Simulation summary

C13H10BrN3O2 (space group P-1) was studied in r2SCAN+rVV10, where its cell volume per atom equals 10.1 Å3/atom. Within r2SCAN+rVV10, Na3ScNp2Se6 (space group C2/m) is found to have a cell volume per atom of 25.3 Å3/atom. Within r2SCAN+U, Ca3LuTi4O12 (space group Pm) is found to have a cell volume per atom of 11.2 Å3/atom. Ag9Au4Zn11 (space group Cmmm) was studied in r2SCAN, where its cell volume per atom equals 15.9 Å3/atom. Within r2SCAN, Ag3Ga2Sr (space group C2/m) is found to have a cell volume per atom of 21.4 Å3/atom. CoO8RuSr4 (space group Cmmm) was studied in r2SCAN+U, where its cell volume per atom equals 13.7 Å3/atom. Within r2SCAN, S3SiY4 (space group I4/mmm) is found to have a cell volume per atom of 22.2 Å3/atom. Within r2SCAN, C14 TaV2 is found to have a cell volume per atom of 14.9 Å3/atom. Measurements on TaV2 (Fd-3m) find a volume of 15.29 Å³/atom (diffraction).